Simulation summary

Formula; Symmetry; System; measured; Theory; Remark; Result
NaMgCl3; R-3; -; -; DD-r²SCANH; -; DD-r2SCANH minimum direct gap minus fundamental gap 0.00 eV
Ni2Al; I4/mmm; -; -; r2SCAN; -; volume per atom 11.2 Å³/atom
CuAlS₂ (copper aluminum disulfide); Cmmm, no. 65; -; CuAlS2 (I-42d): volume = 18.38 Å³/atom (diffraction); r2SCAN; -; volume per atom 19.3 Å³/atom
CsFe₂F₇ (cesium iron fluoride); P4/mbm, no. 127; -; -; r²SCAN+U; -; density ρ 4.03 g/cm^3
Si₇Sb; I4̄2m, no. 121; -; -; PBE; -; net spin moment 0.00 μB per atom
PbHgIn2Se4; I222; -; -; HSEsol; -; heat of formation -0.41 eV per atom
Cs₃ZnCl₅ (cesium zinc chloride); P222₁, no. 17; -; Cs3ZnCl5 (I4/mcm): volume = 34.39 Å³/atom (292 K, diffraction); r²SCAN+rVV10; -; volume per atom 31.5 Å³/atom
Th3P4-type U₃As₄; -; -; -; r2SCAN; -; energy released on reaction with ice 1.55 eV per molecule
TlAuS₂ (thallium gold sulfide); P4/mbm, no. 127; -; -; r2SCAN; -; heat of formation -0.25 eV per atom
MnLu₂Se₄ spinel; -; -; -; r2SCAN; -; volume per atom 26.5 Å³/atom
As₃S₆I; P1̄, no. 2; -; -; r²SCAN+D4; -; calculated smallest direct gap 1.77 eV
TiIrZnAl intermetallic; F4̄3m, no. 216; -; -; HSE06; -; calculated band gap 0.71 eV
AgCu3TiS4; P-43m; -; -; PBE; -; calculated band gap 1.57 eV
BaCa2Bi2; P-3m1; -; -; r²SCANh; -; calculated band gap 1.86 eV
SiAsH; I4̄, no. 82; -; -; r²SCAN+rVV10; -; volume per atom 17.8 Å³/atom
Al₅La₄Si₃H₄; Pmm2, no. 25; -; -; PBE; -; net spin moment 0.00 μB per atom
Rb2NaOsO6; Fmm2; species: Na; -; r2SCAN; -; "reaction exothermicity with solid sodium 2.52 eV per atom; first-stage gravimetric Na uptake capacity 7.2 %"
Ni₄Al₄Si (nickel aluminum silicide); P4̄c2, no. 116; spin-unpolarized; -; r2SCAN; -; heat of formation -0.34 eV per atom
TaWN2; Pmmn; -; -; r2SCAN; -; "elastic shear modulus 251 GPa; modulus of elasticity in tension 611 GPa"
LiAs3Se5; P-1; -; -; HSE06; -; calculated smallest direct gap 0.71 eV
TaRhSn intermetallic; P6̄2m, no. 189; -; -; r2SCAN; -; heat of formation -0.23 eV per atom
Rb5AuSn4; I-4; -; -; r2SCAN; -; heat of formation -0.33 eV per atom
RbFeO2; Fd-3m; -; RbFeO2 (Pbca): volume = 16.86 Å³/atom (298 K, diffraction); r²SCAN+U; -; volume per atom 19.1 Å³/atom
Li2NiTcO4; P2/m; -; -; r²SCAN+U; -; "maximum local moment m_max 1.67 μB; saturation magnetisation μ_0M_s 0.00 T; energy gain of the FM state over the most stable alternative spin configuration -61 meV per magnetic atom"
WRb₂NF₅; I4mm, no. 107; -; -; r2SCAN; -; volume per atom 19.2 Å³/atom
CaNi₅ intermetallic; P6/mmm, no. 191; -; -; r2SCAN; -; "maximum local moment m_max 0.62 μB; saturation magnetisation μ_0M_s 0.37 T; magnitude of the spin polarisation of the Fermi-level density of states 68 %; energy gain of the FM state over the most stable alternative spin configuration 30 meV per magnetic atom"
Sc₃Co₄Si₄ (scandium cobalt silicide); Immm, no. 71; spin-unpolarized; -; r2SCAN; -; "elastic shear modulus 97 GPa; modulus of elasticity in tension 242 GPa"
InGaAs₂ (indium gallium arsenide); I4̄2d, no. 122; -; -; r²SCAN+rVV10; -; "density ρ 5.52 g/cm^3; energy above the convex hull of competing phases 8 meV atom⁻¹; atomization energy per atom 3.34 eV per atom"
KV₄O₅ (potassium vanadium oxide); P1, no. 1; -; -; r²SCAN+U; -; heat of formation -2.14 eV per atom
Ca₃Co₅O₁₀ (calcium cobalt oxide); P1̄, no. 2; -; -; r²SCAN+U; -; calculated smallest direct gap 2.11 eV
AlVN₂ (aluminum vanadium nitride); P6₃/mmc, no. 194; -; -; HSE06; -; calculated band gap 1.29 eV
Rb2MgSbI; P4/nmm; -; -; optB86b-vdW; the crystal is unstable; energy required to liberate iodine as a solid 2.96 eV per I atom